## tetragonal yttrium dicarbide
r²SCAN+rVV10 results
ΔH_f: -0.38 eV atom⁻¹
experiment: formation enthalpy = -113 kJ/mol (tetragonal, 298 K)

## ordered Cu₂W₀.₂₅Mo₀.₇₅Te₄ (P-4m2)
r²SCAN+rVV10 results
ΔH_f: -0.10 eV atom⁻¹

## KCu₈Mg₂InSi₄Te₄Se₁₂ (Pm), no spin
r²SCAN results
ΔH_f: -0.48 eV atom⁻¹

## Ag6Re2O8TeSe (P21)
HSEsol results
ΔH_f: -0.84 eV atom⁻¹

## CsCuSnS₃ (P222₁)
r²SCAN+rVV10 results
ΔH_f: -0.76 eV atom⁻¹

## ordered Sr₃Ge₀.₇₅Si₀.₂₅O₂ (I23)
r²SCAN results
ΔH_f: -2.18 eV atom⁻¹

## La₂NiN (Cmcm)
r²SCAN results
ΔH_f: -0.89 eV atom⁻¹

## ordered Cu₂Se₂.₅S₀.₅ (Pmmn)
r²SCAN results
ΔH_f: -0.11 eV atom⁻¹

## Sc₁₇Ti₄Ta₄C₂₁ (P-1)
r²SCAN results
ΔH_f: -0.74 eV atom⁻¹

## Al4GeO8 (C2/m)
r²SCAN results
ΔH_f: -2.96 eV atom⁻¹

## Cs4Sr(SH)3(SeH)3 (R3c)
HSE results
ΔH_f: -0.88 eV atom⁻¹

## In₅P₈S₅ (C2)
optB86b-vdW results
ΔH_f: -0.28 eV atom⁻¹

## CsRb₅BaBi₄Zr₄O₁₈ (P2/m)
r²SCAN results
ΔH_f: -2.33 eV atom⁻¹

## MnCo (P4/mmm)
r²SCAN results
ΔH_f: -0.14 eV atom⁻¹

## La₃OsSbSiO₂Br (P4/nmm)
r²SCAN+rVV10 results
ΔH_f: -2.31 eV atom⁻¹

## Ba₆V₁₂O₃₅(O₂) (P1)
r²SCAN results
ΔH_f: -2.77 eV atom⁻¹

## BaAuGe (P63/mmc)
r²SCAN results
ΔH_f: -0.72 eV atom⁻¹

## Ti₅Si₄ (P4₁2₁2)
r²SCAN results
ΔH_f: -0.82 eV atom⁻¹
experiment: formation enthalpy = -707 kJ/mol (direct reaction calorimetry)

## CsIn2Al2Sb3Te2 (P-4m2)
r²SCAN+rVV10 results
ΔH_f: -0.49 eV atom⁻¹

## KSr₃Ir₆O₁₉ (R3)
r²SCAN results
ΔH_f: -1.43 eV atom⁻¹

## GaB₃As₄ (I-42m)
r²SCAN+rVV10 results
ΔH_f: -0.07 eV atom⁻¹

## CsK(SH)(SeH) (P2₁)
r²SCAN+rVV10 results
ΔH_f: -0.87 eV atom⁻¹

## Cu₃GaAl₁₀O₁₈ (C2/m)
r²SCAN results
ΔH_f: -2.79 eV atom⁻¹

## LiCaSb (F-43m)
r²SCAN+rVV10 results
ΔH_f: -0.94 eV atom⁻¹

## Hf₆Ge₇Se₇ (I4/mmm)
r²SCAN results
ΔH_f: -0.93 eV atom⁻¹

## Cu₅O₅N (P-1)
r²SCAN+U+rVV10 results
ΔH_f: -0.65 eV atom⁻¹

## Ca₈PbCu₇F₃₂ (P1)
r²SCAN+U results
ΔH_f: -3.11 eV atom⁻¹

## Ta₂CSeS (P321)
optB88-vdW results
ΔH_f: -0.91 eV atom⁻¹

## YAg₂SnTe₄ (R-3m)
r²SCAN results
ΔH_f: -0.61 eV atom⁻¹

## LiIn2Ga2As3Se2 (I-4m2)
r²SCAN+rVV10 results
ΔH_f: -0.64 eV atom⁻¹

## Cu₆Ge₅O₁₄(CO₄) (P-1)
r²SCAN+U results
ΔH_f: -1.34 eV atom⁻¹

## LiInSiO4 (Pnma)
r²SCAN results
ΔH_f: -2.50 eV atom⁻¹